Computed values

| Crystal | Symmetry | Case | Theory | Remark | Result | measured |
|---|---|---|---|---|---|---|
| RbBrCl2 | R-3m | - | AFQMC | - | cohesive energy Ec 2.419 eV/atom | - |
| TiScP₂ | P4/mmm, tetragonal | - | DFT (LDA) | - | volume 16.0 Å^3/atom | - |
| Al₂ScYO₆ | R3̄, rhombohedral | - | mBEEF | - | volume 11.8 Å^3/atom | - |
| Pb₃PtSeTe₃ | R3m, rhombohedral | - | hybrid DFT (HSE06) | - | computed band gap 0.00 eV | - |
| Al₂InSc₂N₅ | C2/m, monoclinic | - | DFT-PBEsol | - | orientationally averaged effective hole mass (harmonic average) 0.599 m_e; Voigt–Reuss–Hill shear modulus 140.2 GPa; Hill-averaged Young's modulus 343.9 GPa; νH 0.226; aggregate compressional wave velocity VP 8.671 km/s | - |
| Al₃AgTi₂ | P3m1, trigonal | - | DFT (r2SCAN) | - | volume 16.7 Å^3/atom | - |
| Ni₂IrLa₂ | Immm, orthorhombic | - | PET-OMat-S (machine-learned potential) | - | B0 95 GPa | - |
| ZnSc₂GeN₄ | I4̄, tetragonal | - | r²SCAN+D3(BJ)-ATM | doubtful: it includes the strain energy of another functional's geometry | enthalpy of formation -1.08 eV/atom | - |
| InK₃Br₄ | I4/mmm, tetragonal | biaxially strained by +1.2% in the (001) plane | hybrid DFT (HSE06) | - | computed band gap 3.18 eV | - |
| KICl2 | P63/mmc | - | r²SCAN+D3(BJ)-ATM | - | orientationally averaged effective hole mass (harmonic average) 1.785 m_e | - |
| tetragonal silver gallium sulfide | - | - | PET-MAD-S 1.6 (machine-learned potential) | - | volume 21.5 Å^3/atom | volume 21.30 Å³/atom (diffraction) |
| Ca4OS3 | Pmn21 | - | DFT (r2SCAN) | - | min. optical phonon freq. at Γ (imag. as negative) 44.20 cm-1; ε∞ (isotropic average) 3.664; orientationally averaged refractive index in the long-wavelength limit 1.914 | - |
| Al₃In₃NP₅ | P3m1, trigonal | at 3 GPa | N12 | without LO-TO splitting | highest-frequency Γ mode without LO–TO splitting 537 cm-1 | - |
| AlCd₂AgS₄ | I4̄2m, tetragonal | - | DD-RSH-CAM | - | computed band gap 3.07 eV | - |
| Co₂FeVTa₂ | C2/m, monoclinic | - | DFT-PBEsol | - | enthalpy of formation -0.30 eV/atom | - |
| Al₂FeSi | P6₃/mmc, hexagonal | - | DFT-PBEsol | without LO-TO splitting | highest-frequency Γ mode without LO–TO splitting 412 cm-1 | - |